First-principles data

Crystal; Symmetry; System; Method; Remark; Cell volume per atom [Å³ per atom]; observed
Hf3Ti2In; Cmmm; -; MACE-MPA-0 (machine-learned potential); -; 20.4; -
hexagonal CaO; P6_3/mmc; -; r²SCAN+SOC; -; 13.7; CaO (Fm-3m): volume 13.94 Å³/atom (298 K, diffraction)
2H-ScCuO2; P63/mmc; -3% uniaxial strain along [1-100]; DFT-LDA; -; 12.0; unstrained ScCuO2 (P63/mmc): volume 12.78 Å³/atom (11 K, diffraction)
AgCo2BO4; I-42m; -; DFT (PBEsol); not the ground state; 10.1; -
trigonal SnSeTe; P-3m1; -; optB88-vdW; -; 29.6; -
orthorhombic CdZnSeTe; I2_12_12_1; at a pressure of 6 GPa; Stillinger-Weber (force field); -; 25.7; -
orthorhombic Eu2Rh4AsP3; Amm2; -; PET-OMat-S (machine-learned potential); -; 17.0; -
tetragonal LaYSb; P4/nmm; -; r2SCAN meta-GGA; -; 31.4; -
orthorhombic Ba2Sr2ZnCd; Amm2; -; HSE12s; -; 43.7; -
In4PTe3; Pm-3m; -; DFT-LDA; -; 26.4; -
NaCl-type SnAs; -; at a pressure of 1 GPa; DFT-LDA; -; 22.5; -
LuScZnIn; I4/mmm; +3% biaxial strain in the (110) plane; PET-MAD-S 1.6 (machine-learned potential); -; 22.2; -
monoclinic Ra2Ba3SrSe6; Cm; -; DFT (PBEsol); doubtful: it relaxed to a cell whose proportions differ from the given one's by over 8%; 35.3; -
monoclinic Zr3S5Se; Cm; -; HSE06+D3(BJ); -; 21.8; -
BeZnS2; P-4m2; -; WC; -; 16.6; -
tetragonal SrPb2SnO; P4/mmm; -; LAK; -; 27.3; -
tetragonal MgAg2SiSe4; I-42m; -; DFT (PBEsol); -; 24.6; -
tetragonal CaMg2Pd3; P4/mmm; -; HSE06 hybrid DFT; -; 17.8; -
tetragonal V4Fe; I4/m; at a pressure of 6 GPa; DFT (PBEsol); -; 11.9; -
trigonal ScAg2InO4; P-3m1; -; DFT-LDA; -; 13.8; -
rhombohedral SiGe; R-3m; (0001) biaxial strain, ε = -1.5%; r2SCAN meta-GGA; -; 20.8; -
Co8B3C; P422; -; DFT (PBEsol); -; 8.3; -
Mg5Ni; P4/mmm; -; MACE-MPA-0 (machine-learned potential); -; 19.8; -
orthorhombic Ag2GeSe2Te; Imm2; -; r2SCAN meta-GGA; -; 27.6; -